{"formula": "rock-salt CaSe", "case": "+0.75% uniaxial strain along [001]", "xc": "hybrid DFT (HSE06)", "calculated smallest direct gap [eV]": 4.086, "measured": "unstrained CaSe (NaCl structure, Fm-3m): smallest direct gap = 4.9 eV (2 K, at X)"}
{"formula": "CaF2", "sg": "Fm-3m, cubic", "case": "+1.5% uniaxial strain along [001], other dimensions held", "xc": "GW (G0W0 from PBE)", "calculated smallest direct gap [eV]": 10.87, "measured": "unstrained CaF2 (fluorite, Fm-3m): smallest direct gap = 11.7 eV (single crystal, Γ15-Γ1 interband transition, above exciton peak, reflection spectra)"}
{"formula": "normal spinel Mg2SnO4", "sg": "Fd-3m", "xc": "DFT-PBEsol", "calculated smallest direct gap [eV]": 1.982}
{"formula": "rhombohedral FOY", "case": "at 10 GPa", "xc": "DFT (r2SCAN)", "calculated smallest direct gap [eV]": 5.607, "measured": "FOY (R-3m) at ambient pressure: band gap = 7.2 eV (powder)"}
{"formula": "HSeY", "sg": "P-6m2, hexagonal", "xc": "GW (G0W0 from PBE)", "calculated smallest direct gap [eV]": 2.990}
{"formula": "rock-salt CaTe", "sg": "Fm-3m", "xc": "DFT (r2SCAN)", "calculated smallest direct gap [eV]": 3.075}
{"formula": "C", "sg": "Fd-3m, cubic", "case": "at 6 GPa", "xc": "GW (G0W0 from PBE)", "calculated smallest direct gap [eV]": 7.481, "measured": "C (diamond, Fd-3m) at ambient pressure: smallest direct gap = 7.3 eV (Γ25'v to Γ15c)"}
{"formula": "layered LiCoO2", "sg": "R-3m", "case": "at 15 GPa", "xc": "PBE0", "calculated smallest direct gap [eV]": 5.256}
{"formula": "BeZnS2", "sg": "P3m1", "case": "+3% uniaxial strain along [0001], other dimensions held", "xc": "HSE06@PBE", "calculated smallest direct gap [eV]": 4.117}
{"formula": "BaHgO2", "sg": "R-3m", "case": "-0.5% biaxial strain in the (0001) plane", "xc": "PBE0@PBE", "calculated smallest direct gap [eV]": 4.925}
{"formula": "tetragonal rutile O2Sn", "case": "+3% biaxial strain in the (001) plane", "xc": "DFT-PBEsol", "calculated smallest direct gap [eV]": 0.691, "measured": "unstrained O2Sn (P42/mnm): band gap = 3.6 eV (300 K, optical)"}
{"formula": "antifluorite Rb2Se", "sg": "Fm-3m", "xc": "PBE0@PBE", "calculated smallest direct gap [eV]": 3.806}
{"formula": "AlBAs2", "sg": "R3m", "case": "+1.6% biaxial strain in the (0001) plane, other dimensions held", "xc": "hybrid DFT (HSE06)", "calculated smallest direct gap [eV]": 1.172}
{"formula": "half-Heusler PdSnTi", "xc": "B3PW91", "calculated smallest direct gap [eV]": 2.176}
{"formula": "CGe", "sg": "R-3m, rhombohedral", "xc": "HSEsol", "calculated smallest direct gap [eV]": 2.568}
{"formula": "InGaAlP3", "sg": "Imm2", "xc": "MS2", "calculated smallest direct gap [eV]": 1.938}
{"formula": "rock-salt SrTe", "sg": "Fm-3m", "case": "at 2 GPa", "xc": "DFT-PBEsol", "calculated smallest direct gap [eV]": 2.205, "measured": "SrTe (Fm-3m) at ambient pressure: smallest direct gap = 3.6 eV (optical spectroscopy)"}
{"formula": "β-CdIn2Se4", "sg": "I-4, tetragonal", "xc": "PBE0@PBE", "calculated smallest direct gap [eV]": 2.344, "measured": "smallest direct gap = 1.49 eV (β, absorption edge)"}
{"formula": "AlSb", "case": "+3% uniaxial strain along [110]", "xc": "revPBE+D3", "calculated smallest direct gap [eV]": 1.275, "measured": "unstrained AlSb (F-43m): smallest direct gap = 2.3 eV"}
{"formula": "TeZn", "case": "+1% biaxial strain in the (111) plane", "xc": "HSE06@PBE", "calculated smallest direct gap [eV]": 2.059, "measured": "unstrained TeZn (F-43m): band gap = 2.26 eV (bulk)"}
{"formula": "LiF", "sg": "Fm-3m", "xc": "DFT (LDA)", "calculated smallest direct gap [eV]": 9.021, "measured": "band gap = 13.6 eV (direct, at zone centre)"}
{"formula": "OZn", "case": "+3.6% biaxial strain in the (0001) plane, other dimensions held", "xc": "HSE06@PBE", "calculated smallest direct gap [eV]": 2.412, "measured": "unstrained OZn (P63mc): band gap = 3.37 eV (powder, 10 K, photoluminescence)"}
{"formula": "rock-salt ClLi", "sg": "Fm-3m, cubic", "xc": "GW (G0W0 from PBE)", "calculated smallest direct gap [eV]": 9.255, "measured": "band gap = 9.4 eV (NaCl structure)"}
{"formula": "antifluorite Li2Te", "sg": "Fm-3m", "case": "-1.2% uniaxial strain along [111]", "xc": "hybrid DFT (HSE06)", "calculated smallest direct gap [eV]": 3.960}